Calculated properties

Crystal & Space group & Method & Mean atomic volume [Å³ per atom] & expt. \\
\hline
cubic Pt7Ag & Fm-3m & DFT (PBEsol) & 15.1 & - \\
orthorhombic La2PtGe3 & Imm2 & hybrid DFT (HSE06) & 23.0 & - \\
tetragonal PbF4 & I4/mmm & DFT (LDA) & 13.2 & volume 14.48 Å³/atom (diffraction) \\
tetragonal TaSb2N3 & P4/mmm & hybrid DFT (HSE06) & 14.1 & - \\